- Zn2In2GaGe (P1), -1.6% biaxial strain in the (001) plane: DFT (r2SCAN) theoretical E_gap 0.0 eV
- trigonal Yb2O2Se (P-3m1), pressure: 3 GPa: hybrid DFT (HSE06) average electron effective mass 0.42 m0
- rhombohedral ZnMn2CrO6 (R3), +1.5% biaxial (0001) strain at constant perpendicular cell length: DFT (r2SCAN) (remark: doubtful: the cell's symmetry or starting geometry may have kept it from a lower structure) average DOS within approximately ±0.2 eV of the Fermi level 0.211 states/eV per atom, spin polarization ratio near the Fermi energy 100 %
- Ti3IrN (Pm-3m): DFT-PBEsol average DOS within approximately ±0.2 eV of the Fermi level 0.788 states/eV per atom, Voigt–Reuss–Hill shear modulus 95.43 GPa, VRH Young's modulus 251.3 GPa, second-order elastic constant C11 412.3 GPa, second-order elastic constant C12 136.6 GPa, second-order elastic constant C44 74.31 GPa
- monoclinic NbVMo4 (P21/m), (001) plane strained biaxially by -1.2%: hybrid DFT (HSE06) atomic volume 15 Å3/atom
- cubic SrGeCl6 (Fm-3m): PBEsol+D3(BJ)-ATM ν_VRH 0.359
- tetragonal Ni2AgCuIn8 (P422): PET-OMat-S (machine-learned potential) (remark: without LO-TO splitting) ω_max(Γ) 183 cm-1
- tetragonal HfTaGe (P4/nmm), pressure: 5 GPa: DFT (r2SCAN) cell parameter a 3.793 Å, c-axis lattice parameter 7.379 Å, crystallographic density Dx 13.52 g/cm^3, average nearest-neighbour interatomic distance 2.717 Å, minimum distance from Ge to its nearest neighbors 2.731 Å, distance from Ge to its farthest first-shell neighbor 2.775 Å
- trigonal Ti2SiWC4 (P3m1): MACE-MPA-0 (machine-learned potential) second-order elastic constant C44 55.88 GPa, ν_VRH 0.337, longitudinal wave speed cL in a polycrystal 6.681 km/s, transverse acoustic velocity vT in polycrystalline form 3.310 km/s, θD from the mean sound velocity 478.1 K
- SnReS4 (C2/m), on the lattice of SnReSe4: hybrid DFT (HSE06) max. atomic spin moment ms 2.091 Bohr magnetons
- trigonal RaAs2O6 (P-31m): r²SCANh theoretical lowest direct bandgap 5.254 eV
- monoclinic InSbSTe2 (Cm): vdW-DF-C09 average DOS within approximately ±0.2 eV of the Fermi level 0.481 states/eV per atom
- monoclinic Cd4HfGeO8 (C2/m): SevenNet-l3i5 (machine-learned potential) atomic volume 14 Å3/atom
- trigonal In5GaAs6 (P3m1), fixed In5GaP6 cell: DFT-PBEsol theoretical E_gap 0.0 eV
- trigonal TlMgSbBr6 (P312), pressure: 2 GPa: hybrid DFT (HSE06) relative volume change -10.54 %
- Ti5Au (C2/m): DFT-PBEsol lowest zone-centre optic mode frequency (negative when imaginary) 22.41 cm-1
- orthorhombic Mn5Pt (Cmmm): DFT (LDA) average DOS within approximately ±0.4 eV of the Fermi level 1.176 states/eV per atom, max. atomic spin moment ms 2.096 Bohr magnetons
- trigonal MgMnTeO6 (P312), pressure: 4 GPa: hybrid DFT (HSE06) (remark: not the ground state) magnetization M 0.3 μB/atom
- Au2PbSb (P4/mmm): rSCAN atomic volume 24 Å3/atom
- monoclinic CH4N2S (P21/c): HSE06+D3 atomic volume 12 Å3/atom [experiment: volume 11.88 Å³/atom (diffraction)]
- CoNiCu3Al5 (P4mm): rev-vdW-DF2 average DOS within approximately ±0.2 eV of the Fermi level 0.272 states/eV per atom, spin polarization ratio near the Fermi energy -11.02 %, max. atomic spin moment ms 0.542 Bohr magnetons
- KNaSr2Cl6 (R3), -2.4% biaxial strain in the (10-10) plane: DFT (LDA) (remark: doubtful) hole conductivity effective mass (directional harmonic mean) 1.516 m0
- tetragonal Ba2RuPbS6 (P4/mmm): r²SCAN+SOC average DOS within approximately ±0.2 eV of the Fermi level 0.372 states/eV per atom, max. atomic spin moment ms 2.000 Bohr magnetons, maximum on-site orbital magnetic moment (absolute value) 0.067 Bohr magnetons
- hexagonal Mn3GeSn2 (P6/mmm), ferromagnetic order: DFT (r2SCAN) atomic volume 18 Å3/atom
- orthorhombic Ag2CdSnSe2Te2 (Fmm2): DFT-PBEsol theoretical E_gap 0.0 eV
- Nb2VN3 (I4/mmm): BLYP (remark: doubtful: it includes the strain energy of another functional's geometry) formation energy -0.8 eV per atom
- triclinic CuMoSe4 (P-1): PET-OMat-S (machine-learned potential) atomic volume 21 Å3/atom
- cubic Ba2IrZnO6 (Fm-3m): hybrid DFT (HSE06) max. atomic spin moment ms 1.619 Bohr magnetons
- Co2Ir4GaAl (P4/mmm): DFT (LDA) (remark: without LO-TO splitting) ω_max(Γ) 349 cm-1
- CsInCl3 (Pm-3m): MACE-MPA-0 (machine-learned potential) atomic volume 33 Å3/atom
- cubic Mn8CoNi3Al4 (P-43m), uniaxially strained by +0.8% along [110]: DFT-PBEsol (remark: doubtful) crystallographic density Dx 7.057 g/cm^3, average nearest-neighbour interatomic distance 2.455 Å, minimum distance from Co to its nearest neighbors 2.445 Å, distance from Co to its farthest first-shell neighbor 2.466 Å, average Poisson strain -0.285 %
- orthorhombic PdAu5Cu4 (Cmmm): PBEsol+DMFT largest persistent d-electron local moment in the paramagnet 0.000 Bohr magnetons, largest instantaneous d-shell moment m_inst 0.591 Bohr magnetons, mass enhancement factor 1.002